DFT results

SrAg2SnGe (Imm2) by GGA-PBEsol => volume 23 Å³/atom
HgSO₄ (Pmn2₁, orthorhombic) by r²SCAN => volume 13 Å³/atom; vs measured: volume 12.59 Å³/atom (diffraction)
TaSi₂ (Cmcm, orthorhombic) by LDA => volume 14 Å³/atom; vs measured: TaSi2 (P6422): volume 14.47 Å³/atom (diffraction)
Hg4SiGe3 (R3m) by r2SCAN+SOC => volume 26 Å³/atom
Zr₃NiAgCuAl₃ (P-6, hexagonal) by vdW-DF2 => volume 18 Å³/atom
LaRu₂SiAs (I4mm, tetragonal) by r2SCAN+SOC => volume 18 Å³/atom
In₂BP₃ (I-4m2, tetragonal) by SOGGA => volume 20 Å³/atom
Ba₂SH₂ (P-3m1, trigonal) by r²SCAN => volume 26 Å³/atom
K2NiF4-type Ca₂SiO₄ (I4/mmm, tetragonal) by PET-OMat-S (machine-learned potential) => volume 11 Å³/atom; vs measured: Ca2SiO4 (P21/c): volume 14.02 Å³/atom (298 K, diffraction)
RuAl₂ (I4/mmm, tetragonal), -0.75% uniaxial deformation along [110] by HSE => volume 14 Å³/atom
YTaGe (P4/nmm, tetragonal) by HISS => volume 21 Å³/atom
AgIn3As2Se2 (P-4m2) by GGA-PBEsol => volume 28 Å³/atom
Sc₆Pd₃Li₂Ag (Immm, orthorhombic) by r2SCAN+D3(BJ)-ATM => volume 18 Å³/atom
NbZr₄TiN₆ (P4mm, tetragonal) by PET-OMat-S (machine-learned potential) => volume 12 Å³/atom
V₄N₂PAs (P-6m2, hexagonal) by r²SCAN => volume 11 Å³/atom
CaLa₃Cd₄Si₄ (C2/m, monoclinic) by GGA-PBEsol => volume 24 Å³/atom
ordered ZnS₀.₂₅Se₀.₅Te₀.₂₅ (P-4m2, tetragonal) by r²SCAN => volume 23 Å³/atom
AlB2-type WB₂ by r2SCAN+rVV10 => volume 9 Å³/atom; vs measured: volume 8.03 Å³/atom (diffraction)
Ba₂BiInS₅ (Cmc2₁, orthorhombic) by GAM => volume 29 Å³/atom; vs measured: volume 27.36 Å³/atom (293 K, diffraction)
Cu2CoCrO4 (C2/m), +2.4% biaxial strain in the (001) plane by HISS => volume 11 Å³/atom
ScZrRu₂ (P4/mmm, tetragonal) by GGA-PBEsol => volume 16 Å³/atom
Ga₂AlB₂N₅ (R3m, rhombohedral) by r²SCAN => volume 9 Å³/atom
Ca₂AgSn (P4/mmm, tetragonal) by PET-OMAD-S (machine-learned potential) => volume 26 Å³/atom
RhPtAl₂ (Pmmm, orthorhombic) by r2SCAN+SOC => volume 14 Å³/atom
Ta₂PtCu₃ (R-3m, rhombohedral) by PET-MAD-S 1.6 (machine-learned potential) => volume 14 Å³/atom
ScZrRh₂ (Fm-3m, cubic) by SevenNet-l3i5 (machine-learned potential) => volume 18 Å³/atom
PdNiCuSi (I-4m2, tetragonal) by HSE12 => volume 12 Å³/atom
KAsF₄ (C2, monoclinic), biaxially strained by +1.5% in the (001) plane by r2SCAN+D3(BJ)-ATM => volume 17 Å³/atom
BiAlSb₂S₆ (R3m, rhombohedral) by PET-OMAD-S+D3(BJ) (machine-learned potential) => volume 21 Å³/atom
MgZn4Se5 (I-4m2), -1.5% biaxial strain in the (001) plane by GGA-PBEsol => volume 23 Å³/atom
HfPdIn₂ (P4/mmm, tetragonal) by PET-MAD-S 1.6 (machine-learned potential) => volume 19 Å³/atom
NbZrCN (Pmm2) by r2SCAN+D3(BJ)-ATM+SOC => volume 12 Å³/atom